Computed values

According to AM05, rhombohedral O3V2 has a unit-cell parameter a of 4.773 Å and a c-axis lattice parameter of 14.242 Å. Measurements on O3V2 (R-3c) find a = 4.954 Å (corundum, X-ray diffraction).
According to MS2, AuCu3-type Pt3Tm has a unit-cell parameter a of 4.021 Å. Experiment gives it a = 4.042 Å (ordered Cu3Au type).
At the HSE level, M'-O4TaY in P2/c, No. 13 shows a unit-cell parameter a of 5.106 Å, a lattice parameter b of 5.478 Å, a c-axis lattice parameter of 5.288 Å and an interaxial angle β of 96.44 degrees. Measurements on it find a = 5.109, c = 5.296 Å (powder, synchrotron X-ray diffraction, on the paper's own axes).
At the HSE level, GdH2NO5 in P21, No. 4 shows a unit-cell parameter a of 6.411 Å, a lattice parameter b of 3.737 Å, a c-axis lattice parameter of 7.817 Å and an interaxial angle β of 95.95 degrees.
At the HSE06+D3 level, KBiSe2 in R-3m shows a unit-cell parameter a of 4.186 Å and a c-axis lattice parameter of 22.625 Å. In experiments on it, a = 4.264, c = 23.029 Å (298 K, synchrotron powder diffraction).
At the revTPSS level, chalcopyrite CuFeS2 shows a unit-cell parameter a of 5.243 Å and a c-axis lattice parameter of 10.292 Å. As measured, CuFeS2 (I-42d) has a = 5.281, c = 10.401 Å (chalcopyrite).
According to PBE+D3, triclinic CuO4W has a unit-cell parameter a of 4.734 Å, a lattice parameter b of 4.899 Å, a c-axis lattice parameter of 5.939 Å, a lattice angle α of 87.56 degrees, an interaxial angle β of 81.73 degrees and a γ of 86.86 degrees. In experiments on it, a = 4.71, b = 5.845, c = 4.888 Å (on the paper's own axes).
According to r2SCAN-L, B19 PdTi has a unit-cell parameter a of 4.588 Å, a lattice parameter b of 2.792 Å and a c-axis lattice parameter of 4.887 Å. Measurements on PdTi (Pmma) find a = 4.55 Å (powder, X-ray diffraction, on the paper's own axes).
According to r2SCAN+D3, wurtzite ZnO in P63mc has a unit-cell parameter a of 3.225 Å and a c-axis lattice parameter of 5.191 Å. Experimentally, it has a = 3.24, c = 5.19 Å (wurtzite, varistor ceramic main phase, small amount of Co dissolved).
At the revPBE level, B5BaKO9 in P21/c, No. 14 shows a unit-cell parameter a of 6.801 Å, a lattice parameter b of 14.902 Å, a c-axis lattice parameter of 8.833 Å and an interaxial angle β of 104.17 degrees.
According to PBE0, orthorhombic FeNdO3 has a unit-cell parameter a of 5.613 Å, a lattice parameter b of 7.762 Å and a c-axis lattice parameter of 5.439 Å. In experiments on it, a = 5.584, b = 7.764, c = 5.453 Å (powder XRD, on the paper's own axes).
At the MS2 level, chromite (Cr2FeO4) shows a unit-cell parameter a of 8.351 Å. In the lab, Cr2FeO4 (Fd-3m) shows a = 8.361 Å (spinel).